First-principles data

BEEF-vdW predicts that Ta5Cu3 (P4/mmm) has a V/N of 16 Å3/atom.
TM predicts that CdHgSe₂ (cadmium mercury selenide) (P4̄m2) has a V/N of 29 Å3/atom.
PET-MAD-S 1.6+D3(BJ) (machine-learned potential) gives Y₄P₃Bi (Pm3̄m) a V/N of 25 Å3/atom.
PBEsol gives Sc₃As₂Se (P3̄m1) (uniaxially strained by +0.5% along [112̄0]) a V/N of 20 Å3/atom.
PET-OMat-S (machine-learned potential) predicts that HgMoF₆ (mercury molybdenum fluoride) (R3̄) (remark: doubtful: it relaxed to a cell whose proportions differ from the given one's by over 8%) has a V/N of 25 Å3/atom.
r2SCAN+rVV10 predicts that PbHg₄S₃Se₂ (Imm2) has a V/N of 29 Å3/atom.
PBEsol predicts that WCrSi₄C₆ (P3m1) (+2.4% (0001) biaxial strain) has a V/N of 11 Å3/atom.
r2SCAN predicts that intermetallic Co₇Sn (Fm3̄m) has a V/N of 12 Å3/atom.
PET-OMat-S (machine-learned potential) gives TiCo2Zn3 (Cmmm) a V/N of 13 Å3/atom.
PBEsol predicts that Y6Ir3CoNi2Zn3 (Imm2) (-1.5% uniaxial strain along [001]) has a V/N of 19 Å3/atom.
PET-OMAD-S (machine-learned potential) predicts that Y6WO12 (R-3) has a V/N of 13 Å3/atom. In the lab, it shows a volume of 13.48 Å³/atom (diffraction).
r2SCAN gives intermetallic Mg₂Mo₄NiRh₅ (I4/mmm) (+1% (001) biaxial strain) a V/N of 15 Å3/atom.